First-principles data

## W4S3Se5 (space group P3m1)
SCAN+rVV10 results
heat of formation: -0.65 eV atom⁻¹

## Ca2PdPt3 (space group R-3m, No. 166)
DFT-r2SCAN results
heat of formation: -0.95 eV atom⁻¹

## Sn2TiTe6 (space group C2/m, No. 12)
PET-MAD-S 1.6 (machine-learned potential) results
remark: doubtful: it includes the strain energy of another functional's geometry
heat of formation: -0.34 eV atom⁻¹

## Na2SrS2 (space group P-3m1, No. 164)
MS2 results
remark: doubtful: it includes the strain energy of another functional's geometry
heat of formation: -1.64 eV atom⁻¹

## Ba4Tl3InAs4 (space group Cm, No. 8)
SOGGA results
remark: doubtful: it includes the strain energy of another functional's geometry
heat of formation: -0.70 eV atom⁻¹

## RbHgInBr6 (space group P312, No. 149)
DFT-r2SCAN results
heat of formation: -1.20 eV atom⁻¹

## B19 TiNi
DFT (LDA) results
remark: doubtful: it includes the strain energy of another functional's geometry
heat of formation: -0.39 eV atom⁻¹
observed: TiNi (B2, Pm-3m): formation enthalpy = -68 kJ/mol, or -0.35 eV/atom

## WCoAl5 (space group P4/mmm, No. 123)
DFT-HSE06 results
heat of formation: -0.10 eV atom⁻¹

## BaP4 (space group P2_1/c, No. 14)
PET-OMAD-S (machine-learned potential) results
remark: doubtful: it relaxed to a cell whose proportions differ from the given one's by over 8%
heat of formation: -0.43 eV atom⁻¹

## Lu2Ru3Pt (space group R-3m, No. 166)
vdW-DF results
remark: doubtful: it includes the strain energy of another functional's geometry
heat of formation: -0.53 eV atom⁻¹

## TiWCAs (space group P-6m2, No. 187)
SCAN results
heat of formation: -0.49 eV atom⁻¹

## Cs2CaI2Cl2 (space group I4/mmm, No. 139)
vdW-DF3-opt2 results
heat of formation: -2.09 eV atom⁻¹

## Cs2K2OBr2 (space group I4/mmm, No. 139)
DFT-PBEsol results
heat of formation: -1.59 eV atom⁻¹

## ZrTi2N3 (space group R32, No. 155)
DFT-PBEsol results
heat of formation: -1.79 eV atom⁻¹

## La2ZnAl3 (space group R-3m, No. 166)
DFT-r2SCAN results
heat of formation: -0.51 eV atom⁻¹

## Hf2Ti2P (space group P-3m1, No. 164)
WC results
remark: doubtful: it includes the strain energy of another functional's geometry
heat of formation: -0.34 eV atom⁻¹

## Al4NPAs2 (space group Pm, No. 6)
DFT-PBEsol results
heat of formation: -0.54 eV atom⁻¹

## Mg4Mn4Sn3Ge (space group I4mm, No. 107)
DFT (LDA) results
remark: doubtful: it includes the strain energy of another functional's geometry
heat of formation: 0.12 eV atom⁻¹

## MgCd2ZnSe4 (space group Pm, No. 6)
PET-MAD-S 1.6 (machine-learned potential) results
heat of formation: -0.95 eV atom⁻¹

## Zr2InN (space group R3m, No. 160)
AM05 results
remark: doubtful: it includes the strain energy of another functional's geometry
heat of formation: -1.26 eV atom⁻¹

## ZnGeN2 (space group R3m, No. 160)
DFT-r2SCAN results
heat of formation: -0.13 eV atom⁻¹

## WAl2Cu (space group P4/mmm, No. 123)
DFT-HSE06 results
remark: doubtful: it includes the strain energy of another functional's geometry
heat of formation: 0.00 eV atom⁻¹

## scheelite ScVO4
GAM results
heat of formation: -2.43 eV atom⁻¹

## TaNb2V2N5 (space group P3m1)
DFT-r2SCAN results
heat of formation: -1.28 eV atom⁻¹

## KBaSb (space group F-43m, No. 216)
SCAN results
heat of formation: -0.89 eV atom⁻¹

## ordered AlAs0.75Sb0.25 (space group Pmm2, No. 25)
DFT (LDA) results
remark: doubtful: it includes the strain energy of another functional's geometry
heat of formation: -0.37 eV atom⁻¹

## Pt2CuB (space group P-3m1)
SevenNet-0 (machine-learned potential) results
remark: doubtful: it relaxed to a cell whose proportions differ from the given one's by over 8%
heat of formation: -0.15 eV atom⁻¹

## NbB2 (space group R-3m, No. 166)
r²SCAN-L results
heat of formation: -0.27 eV atom⁻¹
observed: NbB2 (P6/mmm): formation enthalpy = -251 kJ/mol, or -0.8673 eV/atom

## Pb7S2Se3Te2 (space group R3m, No. 160)
DFT-r2SCAN results
heat of formation: -0.44 eV atom⁻¹

## In4AsN2P (space group Cm)
PET-MAD-S 1.6 (machine-learned potential) results
heat of formation: -0.07 eV atom⁻¹

## BaSn2Te3 (space group P-3m1)
DFT-PBEsol results
heat of formation: -0.74 eV atom⁻¹

## Mg2Zn4S2TeSe3 (space group C2)
SevenNet-l3i5+D3(BJ) (machine-learned potential) results
heat of formation: -0.86 eV atom⁻¹